First-principles data

* Hf₂Se₃S, 2D sheet, uniaxial ε = +0.8% along the shortest lattice translation: revTPSS harmonic average of the effective mass of holes over crystal directions 0.193 m_e
* BaCaW₂O₈ (space group I4̄, No. 82), same cell size and shape as BaSrW₂O₈: PBEsol mean NN distance 1.941 Å, average nearest-neighbor distance at the 8-coordinate Ca site 2.600 Å
* HgP₄ (space group P2₁/c, No. 14): AM05 harmonic average of the effective mass of holes over crystal directions 0.310 m_e
* MgSiO₃ (space group C2/m, No. 12): PBEsol (remark: doubtful) harmonic average of the effective mass of holes over crystal directions 8.422 m_e
* InGaS₂Te (space group Imm2, No. 44): PBEsol harmonic average of the effective mass of holes over crystal directions 0.532 m_e
* TiHfCN (space group P4/mmm, No. 123): PBEsol volume per atom 10.9 A^3/atom
* Bi₂S₃, 2D sheet: PBE CBM effective mass 0.15 m_e
* Al₃InN₄ (space group I4/mmm, No. 139): AM05 (remark: doubtful) harmonic average of the effective mass of holes over crystal directions 0.450 m_e
* Cd3MgZn2O6 (space group P31m), -0.5% uniaxial strain along [11-20]: r2SCAN lattice parameter c 5.633 Å, density ρ 5.849 g/cm³, mean NN distance 2.017 Å, minimum first-shell coordination distance d_min of O 1.938 Å, largest O–ligand distance in the first coordination shell 2.198 Å, mean transverse strain ε_trans 0.179 %
* NiPt (space group Pm-3m), on the lattice of NiAl: PBEsol density of states within about 0.2 eV of the Fermi energy 1.518 states/eV per atom, average Fermi velocity 3.369 10⁵ m/s, elastic constant C11 321.1 GPa, elastic constant C12 413.5 GPa, elastic constant C44 218.6 GPa, largest local magnetic moment (spin contribution) 0.000 Bohr magnetons; vs experimental value: unstrained Ni0.5Pt0.5 (alloy, Fm-3m): ordered moment = 0.28 μB (for Ni, magnetic diffuse neutron scattering)
* AuBiS₂ (space group Amm2, No. 38): PBEsol density of states within about 0.2 eV of the Fermi energy 0.209 states/eV per atom, average Fermi velocity 8.115 10⁵ m/s
* Ga₅AlN₆ (space group R3, No. 146): r2SCAN+rVV10 volume per atom 11.2 A^3/atom
* Hf3TiO8 (space group P2/m), at 3 GPa: r2SCAN lattice parameter a 4.732 Å, lattice constant b 3.148 Å, lattice parameter c 9.471 Å, density ρ 8.372 g/cm³, mean NN distance 2.021 Å, minimum first-shell coordination distance d_min of Hf 2.057 Å
* CdTaSb2 (space group P3m1): PBE density of states within about 0.2 eV of the Fermi energy 0.880 states/eV per atom, average Fermi velocity 1.663 10⁵ m/s
* La₁₁Ni₄In₉ (space group Cmmm, No. 65), [001]–[010] shear strain: +3.38%: revPBE density of states within about 0.4 eV of the Fermi energy 0.732 states/eV per atom
* ScInO3 (space group P63/mmc), on the lattice of ScGaO3: PBE computed E_g (direct) 2.935 eV